DFT results

r²SCAN run on W2Al3Ge (space group P1) finished: K_0 = 181 GPa
GGA-PBEsol run on tetragonal molybdenum monoboride finished: V/N = 10.2 Å^3/atom [measured: volume 10.23 Å³/atom (diffraction)]
r²SCAN run on Y₆ZrO₁₂ (space group R3̄) finished: V/N = 13.8 Å^3/atom
HSE06+D3 run on CuIn₂AsTe₂ (space group I4̄m2) finished: E_f = -0.31 eV per atom
r²SCAN run on ZnAl2GeN4 (space group Pc) finished: magnetic moment = 0.00 Bohr magnetons per atom
r²SCAN+U run on Mn13Fe11O32 (space group P-1) finished: ρ = 4.90 g/cm^3, energy above the convex hull of competing phases = 12 meV/atom
r²SCAN run on rhombohedral Sb2Te3 (space group R-3m) finished: calculated minimum direct energy gap = 0.50 eV
r²SCAN run on BaCu9Sn4 (space group I4/mcm), (001) surface (remark: on (001), next to Cu) finished: kinetic barrier to dissociative adsorption of H₂ gas with the r2SCAN meta-GGA = 0.69 eV, activation barrier E_a for H₂(ads) dissociation calculated with the r2SCAN functional = 0.75 eV, H₂ dissociation TS energy (r2SCAN) = 0.69 eV
r²SCAN+U run on alpha-iron trifluoride(112̄0) surface finished: surface energy per unit area = 0.77 J m-2
r²SCAN run on Sr₃Au₄Al₄(100) surface (space group Immm) finished: electron work function = 3.15 eV
r²SCAN run on ZrMnGe (space group Pnma) finished: E_f = -0.71 eV per atom
r²SCAN run on Mg2Ni3Si (space group R-3m), (10-17) surface, no spin finished: electron work function = 3.92 eV